According to r²SCAN, ordered Ge0.8Si0.2 (I-4m2) has a calculated band gap Eg of 0.6 eV. As measured, Ge0.8Si0.2 (alloy, Fd-3m) has a band gap of 0.86 eV (single crystal).

At the PBE level, Ga6AlN7 (C2/m) (-0.5% biaxial strain parallel to (100)) (remark: doubtful) shows an average electron effective mass of 0.25 m0.

At the PBE level, wurtzite GaP (P63mc) (+3% biaxial strain in the (0001) plane, other dimensions held) (remark: without LO-TO splitting) shows an ω_max(Γ) of 338 1/cm. Measurements on unstrained GaP (F-43m) find a highest zone-centre phonon of 364.8 cm⁻¹ (far-infrared ellipsometry).

According to LAK, TiTaMo4 (P2/m) has a density of states within about 0.2 eV of the Fermi energy of 0.791 states/eV per atom.

According to MACE-MPA-0+D3(BJ) (machine-learned potential), ordered Sn0.5Si0.25Ge0.25O2 (I-4) has a bulk modulus K of 210 GPa.

According to PBEsol, In3AlO6 (R3) has a volume of 12 Å³ per atom.

According to PBEsol, BBiO4 (I-4) has a Voigt–Reuss–Hill shear modulus of 11.78 GPa, a Young's modulus (Voigt–Reuss–Hill average) of 30.97 GPa, a C11 of 64.01 GPa, a C12 of 7.41 GPa and a C13 of 22.97 GPa.

According to PBE, ordered Si0.5Ge0.5 (P-3m1) (+1.5% biaxial strain parallel to (0001)) has a volume of 23 Å³ per atom.

At the GFN1-xTB (tight binding) level, a sheet of Zr2Se3S (+1.5% biaxial strain in its plane) shows a calculated band gap Eg of 0.8 eV.

At the SCAN level, Cs2MnTe2 (Ibam) (-3% [010] uniaxial strain) shows a net spin moment of 1.0 μ_B/atom.

At the MACE-MPA-0 (machine-learned potential) level, MnPd (P63/mmc) (remark: not the ground state) shows a volume of 15 Å³ per atom. Measurements on MnPd (P4/mmm) find a volume of 14.84 Å³/atom (diffraction).

According to MACE-MPA-0 (machine-learned potential), Ta2S5 (Pbam) has a Voigt–Reuss–Hill shear modulus of 14.26 GPa, a Young's modulus (Voigt–Reuss–Hill average) of 35.63 GPa and a structural energy difference relative to the Pmm2 form of -45.30 meV atom⁻¹.